DFT results

Q: What does r²SCAN+rVV10 give for Ba2CrCl6 (P-1)?
A: The average volume per atom is 27.4 Å³ per atom.

In experiments on DyCo3B2 (P6/mmm), the volume is 11.13 Å³/atom (diffraction).
Task: estimate the DFT (PBE) result for hexagonal DyCo₃B₂ (P6/mmm, hexagonal).
Answer: average volume per atom 10.9 Å³ per atom

Task: estimate the DFT (r2SCAN) result for hexagonal Ba₃Ag₂AuBi₃ (P6̄2m, hexagonal).
Answer: average volume per atom 33.3 Å³ per atom

Q: What does DFT (r2SCAN) give for cubic PdSi₂ (Fm3̄m, cubic)?
A: The average volume per atom is 16.0 Å³ per atom.

Q: What does DFT (r2SCAN) give for tetragonal CaCuSeF (P4/nmm, tetragonal)?
A: The average volume per atom is 16.3 Å³ per atom.

Q: What does DFT (r2SCAN) give for monoclinic SiHS (P2₁/c, monoclinic)?
A: The average volume per atom is 19.0 Å³ per atom.

Experiment gives Rb2MnCl6 (Fm-3m) a volume of 26.45 Å³/atom (diffraction).
Task: estimate the r²SCAN+U result for Rb2MnCl6 (Fm-3m).
Answer: average volume per atom 27.1 Å³ per atom

Q: What does r²SCAN+rVV10 give for cubic Sr₆SbAsN₂ (Fm3̄m, cubic) (NSP calculation)?
A: The average volume per atom is 26.8 Å³ per atom.

Q: What does DFT (PBE) give for BaBeAsH (P4/nmm) (no spin)?
A: The average volume per atom is 19.4 Å³ per atom.

Task: estimate the DFT (r2SCAN) result for rhombohedral IrSi₃As₃ (R3c, rhombohedral).
Answer: average volume per atom 18.8 Å³ per atom

Q: What does r²SCAN+rVV10 give for monoclinic BaY₂S₄ (C2/m, monoclinic)?
A: The average volume per atom is 25.9 Å³ per atom.

Task: estimate the DFT (r2SCAN) result for cubic Sr₂NF (Fd3̄m, cubic).
Answer: average volume per atom 18.8 Å³ per atom

Experimentally, LaCuSi (P63/mmc) has a volume of 21.41 Å³/atom (diffraction).
Q: What does DFT (r2SCAN) give for hexagonal LaCuSi (P6̄m2, hexagonal)?
A: The average volume per atom is 21.4 Å³ per atom.

Task: estimate the DFT (PBE) result for hexagonal CeBeSi (P6₃/mmc, hexagonal).
Answer: average volume per atom 18.4 Å³ per atom

Task: estimate the r²SCAN+rVV10 result for tetragonal VNi₂Be₃Si (P4/nmm, tetragonal).
Answer: average volume per atom 9.9 Å³ per atom

Q: What does DFT (r2SCAN) give for hexagonal KTi₄C₂O₃ (P6₃/mmc, hexagonal)?
A: The average volume per atom is 10.9 Å³ per atom.

Q: What does r²SCAN+rVV10 give for monoclinic AcSnN (P2₁/c, monoclinic)?
A: The average volume per atom is 24.1 Å³ per atom.

When BaAgSb (P63/mmc) is measured, the volume is 30.99 Å³/atom (diffraction).
Q: What does DFT (r2SCAN) give for BaAgSb (P63/mmc)?
A: The average volume per atom is 31.8 Å³ per atom.

Measurements on Eu2VO4 (I4/mmm) find a volume of 13.06 Å³/atom (diffraction).
Q: What does DFT (PBE) give for tetragonal Eu₂VO₄ (I4/mmm, tetragonal)?
A: The average volume per atom is 13.0 Å³ per atom.

Task: estimate the DFT (r2SCAN) result for Li4BeO3 (C2221).
Answer: average volume per atom 7.7 Å³ per atom

Task: estimate the r²SCAN+U+rVV10 result for tetragonal CsMo₂Br₆Cl (I4₁/amd, tetragonal).
Answer: average volume per atom 29.8 Å³ per atom

Q: What does DFT (PBEsol) give for PmLuO3 (Cm)?
A: The average volume per atom is 13.9 Å³ per atom.

Task: estimate the DFT (r2SCAN) result for cubic Co₄P (P2₁3, cubic).
Answer: average volume per atom 10.6 Å³ per atom

Task: estimate the r²SCAN+D4 result for monoclinic AuXeF₃ (Cm, monoclinic).
Answer: average volume per atom 20.5 Å³ per atom

Task: estimate the r²SCAN+rVV10 result for monoclinic Li₂Mn₃Te₄ (C2/m, monoclinic).
Answer: average volume per atom 27.1 Å³ per atom

As measured, CrPt3 (Pm-3m) has a volume of 14.52 Å³/atom (diffraction).
Q: What does DFT (PBE) give for L12 CrPt₃ (Pm3̄m, cubic)?
A: The average volume per atom is 15.0 Å³ per atom.

Q: What does DFT (PBE) give for Pd3Ga (P63/mmc)?
A: The average volume per atom is 15.1 Å³ per atom.

In the lab, CaB6 (Pm-3m) shows a volume of 10.17 Å³/atom (diffraction).
Q: What does DFT (r2SCAN) give for cubic CaB₆ (Pm3̄m, cubic)?
A: The average volume per atom is 10.1 Å³ per atom.

Task: estimate the DFT (r2SCAN) result for orthorhombic LiTlCuFeSe₃ (Pma2, orthorhombic).
Answer: average volume per atom 23.1 Å³ per atom

Q: What does DFT (r2SCAN) give for monoclinic Li₅IO₆ (C2/m, monoclinic)?
A: The average volume per atom is 8.9 Å³ per atom.

Task: estimate the DFT (PBE) result for cubic TmLuPdPt (F4̄3m, cubic).
Answer: average volume per atom 20.4 Å³ per atom

Task: estimate the r²SCAN+rVV10 result for orthorhombic RuAs (Pnma, orthorhombic).
Answer: average volume per atom 15.1 Å³ per atom